Formula, Symmetry, Method, Result, experimental value
C4SBr4, Pc, r2SCAN+rVV10, formation energy 0.26 eV/atom, -
BaSrV4N8, P-31m, r2SCAN + spin-orbit coupling, energy separation of the spin-split valence bands 0.00 meV; VB spin-splitting coefficient α 0.00 eV Å; magnitude of the conduction-band spin splitting 0.00 meV; linear spin-splitting coefficient of the conduction band 0.00 eV Å, -
Sr2Ni3ZnGe4, P-4m2, r²SCAN, Vzz at the Sr nucleus 2.34 ×10²¹ V/m²; asymmetry parameter η of the Sr EFG tensor 0.62; Sr quadrupolar coupling magnitude 17.2 MHz; highest zero-field quadrupole resonance frequency of the Sr nuclei 2.78 MHz; Vzz at the Zn nucleus -0.31 ×10²¹ V/m²; asymmetry parameter η of the Zn EFG tensor 0.00, -
Ca3GeSe4, Pmm2, r2SCAN+rVV10, Ge 4s electron count per atom (filled states) 1.9; Ge 4s-band center vs. VBM (occupied states) -6.66 eV; Ge 4p electron count per atom (filled states) 1.9; Se 4p electron count per atom (filled states) 5.2; Se 4p-band center vs. VBM (occupied states) -2.27 eV, -
SrRh(PO4)2, C2/m, r²SCAN, average Bader charge of Sr 1.73 e; average Bader charge of Rh 1.79 e; average Bader charge of P 3.86 e; average Bader charge of O -1.41 e, -
Rb2U3NbO12, C2/m, r2SCAN+U shifted to the HSE06 gap, direct absorption onset at α = 1 μm⁻¹ 2.86 eV; calculated absorption onset energy minus bandgap 0.03 eV; direct absorption onset at α = 10 μm⁻¹ 4.38 eV; direct contribution to the absorption coefficient at 589 nm 0.00 per μm; maximum theoretical PV efficiency for a 0.5-micrometer-thick absorber (direct absorption only) 1.3 %, -
CsAgO, I4/mmm, r2SCAN+rVV10, bulk modulus K 27 GPa, -
Ba3Ga2N4, C2/c, r²SCAN, mean atomic volume 18.0 Å³ per atom, Ba3Ga2N4 (Pnna): volume = 18.23 Å³/atom (diffraction)
V2Fe3Ge2, R3m, HSE, calculated smallest direct gap 1.50 eV; calculated Eg^SOC 1.23 eV, -
La3IO8, Cmcm, r²SCAN, minimum iodine–oxygen bond distance d_min 1.86 Å; minimum lanthanum–oxygen bond distance d_min 2.33 Å, -
α-CuMoO4, P-1, r²SCAN, elastic constant C45 2.4 GPa; elastic constant C46 0.4 GPa; elastic constant C56 -9.7 GPa, -
sarcopside-type Co3(PO4)2, P21/c, r2SCAN+U shifted to the HSE06 gap, refractive index n at 41° from [100] (λ = 589 nm) 1.73; refractive index at 589 nm at 40° to the c axis 1.78; RI at 589 nm (along b) 1.78, -
Ca2La2Co, P4/mmm, r²SCAN, elastic constant C11 53.0 GPa; elastic constant C12 19.9 GPa; elastic constant C13 17.5 GPa; elastic constant C33 52.8 GPa; elastic constant C44 14.7 GPa; elastic constant C66 21.6 GPa, -
MgMn5Ti(PO4)6, P1, r2SCAN+U, formation energy relative to the convex hull 73 meV per atom; density ρ 3.23 g cm⁻³, -
C10H10N4O2, P-1, r2SCAN+rVV10, formation energy -0.11 eV/atom, -
RbKH2, R-3m, r²SCAN, ab-plane hole mass 1.5 m₀; hole effective mass along the c axis 1.2 m₀, -